Formula, Space group, System, Theory, Remark, Ionization energy [eV], experimental value
Bi₂S₃, R-3c, "(0001) facet, 9.3 Å film", PBEsol+D3(BJ), -, 4.83, -
CsZnInCl6, P312, "(11-20) surface, 12.9 Å film", BEEF-vdW, -, 7.59, -
NaLiZnSe₂, C2/m, "(110) facet, 3.8 Å film", r²SCAN, -, 5.43, -
CsFeGaF₆, P312, "(11-20) facet, 10.8 Å film", r²SCAN, -, 4.34, -
ScPdP, Pnma, "(001) facet, 3.7 Å film", LDA, -, 3.96, -
ScCrO₄, I4₁/amd, "(110) facet, 4.8 Å film", PBEsol+SOC, -, 5.33, -
Pt3Sn2SeS9, Cm, "sheet, 2 layers", optB88-vdW, doubtful, 5.95, -
Cs2TeI4, I4/mmm, "(101) surface, 6.4 Å film", r²SCAN, -, 5.21, -
Al₃B₂As₅, I-4m2, "(100) facet, 3.7 Å film", GGA-PBEsol, -, 5.05, -
ScPS4, P-1, "sheet, 2 layers", HISS, -, 7.55, -
Mg₂SeI₂, P-3m1, "sheet, 3 layers", SCAN+rVV10, -, 6.41, -
In₄AlP₄Sb, I-4m2, "(100) facet, 8.4 Å film", GGA-PBEsol, -, 4.65, -
In₄AlAs₃Sb₂, R3m, "(11-20) facet, 4.4 Å film", r²SCAN, -, 5.31, -
LiScSi₂O₆ pyroxene, C2/c, "(001) facet, 5.0 Å film", r²SCAN, -, 6.40, -
Cd₆S₂Se₃Te, P31m, "(10-10) facet, 12.9 Å film", HSE12s, -, 6.32, -
SrTiO₃, P2₁/m, "(100) facet, 16.1 Å film", r²SCAN, -, 5.78, "SrTiO3 (cubic perovskite, Pm-3m): ionisation energy 7.5 eV ((001) face, photoelectron spectroscopy)"